## w-BN (space group P63mc)
PET-MAD-S 1.6 (machine-learned potential) results
average κ_L at room temperature: 669.4 W m-1 K-1
lattice thermal conductivity κ_⊥ (normal to c) at room temperature: 677.8 W m-1 K-1
lattice contribution to the c-axis thermal conductivity at room temperature: 652.7 W m-1 K-1
κ_l,avg (300 K, no isotope scattering): 1191 W m-1 K-1
experimental value: BN (P63/mmc): thermal conductivity 390 W/(m K) (polycrystal, in the basal plane, 295 K, steady state); BN (hexagonal, P63/mmc): thermal conductivity 3 W/(m K) (along c, approximate value); BN (zincblende, F-43m): thermal conductivity 7.6 W/(cm K), or 760 W/(m K) (298 K)

## antifluorite dirubidium sulfide (space group Fm-3m), +1.2% isotropic strain within the (110) plane
PET-OMat-S (machine-learned potential) results
average κ_L at room temperature: 1.682 W m-1 K-1
κ_l,avg (300 K, no isotope scattering): 1.689 W m-1 K-1

## MgZnO2 (space group R-3m)
PET-OMAD-S (machine-learned potential) results
average κ_L at room temperature: 9.946 W m-1 K-1
lattice thermal conductivity κ_⊥ (normal to c) at room temperature: 10.63 W m-1 K-1
lattice contribution to the c-axis thermal conductivity at room temperature: 8.574 W m-1 K-1
κ_l,avg (300 K, no isotope scattering): 10.18 W m-1 K-1

## Al2PSb (space group P3m1), at 1 GPa
PBEsol results
remark: doubtful
average κ_L at room temperature: 23.18 W m-1 K-1
lattice thermal conductivity κ_⊥ (normal to c) at room temperature: 27.04 W m-1 K-1
lattice contribution to the c-axis thermal conductivity at room temperature: 15.48 W m-1 K-1
κ_l,avg (300 K, no isotope scattering): 23.43 W m-1 K-1

## LiNbO2 (space group P63/mmc), at 8 GPa
PET-MAD-S 1.6 (machine-learned potential) results
average κ_L at room temperature: 22.61 W m-1 K-1
lattice thermal conductivity κ_⊥ (normal to c) at room temperature: 30.45 W m-1 K-1
lattice contribution to the c-axis thermal conductivity at room temperature: 6.946 W m-1 K-1
κ_l,avg (300 K, no isotope scattering): 22.83 W m-1 K-1

## wurtzite CdTe (space group P63mc)
PET-OMat-S (machine-learned potential) results
average κ_L at room temperature: 4.766 W m-1 K-1
lattice thermal conductivity κ_⊥ (normal to c) at room temperature: 4.510 W m-1 K-1
lattice contribution to the c-axis thermal conductivity at room temperature: 5.277 W m-1 K-1
κ_l,avg (300 K, no isotope scattering): 4.837 W m-1 K-1
experimental value: CdTe (F-43m): thermal conductivity 7.5 W/(m K) (300 K), thermal conductivity 0.06 W/(cm K) (298 K, approximate value)

## HfNiGe (space group F-43m), -1.2% isotropic strain within the (001) plane
PET-OMat-S (machine-learned potential) results
average κ_L at room temperature: 18.43 W m-1 K-1
lattice thermal conductivity κ_⊥ (normal to c) at room temperature: 18.87 W m-1 K-1
lattice contribution to the c-axis thermal conductivity at room temperature: 17.56 W m-1 K-1
κ_l,avg (300 K, no isotope scattering): 19.23 W m-1 K-1

## GaBPSb (space group P3m1), at a pressure of 3 GPa
PET-OMAD-S (machine-learned potential) results
average κ_L at room temperature: 53.23 W m-1 K-1
lattice thermal conductivity κ_⊥ (normal to c) at room temperature: 59.63 W m-1 K-1
lattice contribution to the c-axis thermal conductivity at room temperature: 40.41 W m-1 K-1
κ_l,avg (300 K, no isotope scattering): 55.64 W m-1 K-1

## GeSnC2 (space group P-4m2)
PET-MAD-S 1.6+D3(BJ) (machine-learned potential) results
average κ_L at room temperature: 110.0 W m-1 K-1
lattice thermal conductivity κ_⊥ (normal to c) at room temperature: 118.4 W m-1 K-1
lattice contribution to the c-axis thermal conductivity at room temperature: 93.36 W m-1 K-1
κ_l,avg (300 K, no isotope scattering): 215.5 W m-1 K-1

## Ga2AlAs3 (space group I-4m2)
PET-OMAD-S (machine-learned potential) results
average κ_L at room temperature: 26.57 W m-1 K-1
lattice thermal conductivity κ_⊥ (normal to c) at room temperature: 28.59 W m-1 K-1
κ_l,avg (300 K, no isotope scattering): 26.90 W m-1 K-1

## Al4SbP3 (space group P-43m)
PBEsol results
average κ_L at room temperature: 32.19 W m-1 K-1
κ_l,avg (300 K, no isotope scattering): 32.85 W m-1 K-1

## LiZnN (space group F-43m), -1.5% biaxial strain in the (111) plane
PET-OMAD-S+D3(BJ) (machine-learned potential) results
average κ_L at room temperature: 19.96 W m-1 K-1
lattice thermal conductivity κ_⊥ (normal to c) at room temperature: 20.79 W m-1 K-1
lattice contribution to the c-axis thermal conductivity at room temperature: 18.31 W m-1 K-1
κ_l,avg (300 K, no isotope scattering): 24.26 W m-1 K-1